When HfO4Sn (space group Cmmm) (under biaxial strain of +1.6% in the (010) plane, other dimensions fixed) is calculated with GLLB-SC, the calculated band gap Eg is 4.5 eV. Experiment gives unstrained HfTiO4 (Pbcn) a density of 7.21 g/cm³. We ran GGA-PBEsol on HfTiO4 (space group P4/nbm) (-1.6% biaxial strain in the (001) plane) and found that its a-axis lattice constant is 4.947 Å, its c-axis length is 4.898 Å, its ρ is 8.044 g/cm3, its mean nearest-neighbour (NN) spacing is 1.912 Å, its minimum first-shell distance around Ti is 1.863 Å and its first-shell Ti bond distance (max.) is 1.863 Å. When CrInO3 (Pnma) is measured, the ordered moment is 2.5 μB (for Cr, at 1.5 K, by neutron diffraction, on a polycrystal). When CrInO3 (space group Pna2_1) (biaxial ε∥ = +2.4%, (100) plane) is calculated with LDA, the largest single-site spin moment (m_max) is 2.395 μ_B. We ran GGA-PBEsol on C5Si9 (space group R3m) and found that its volume is 12 Å3/atom.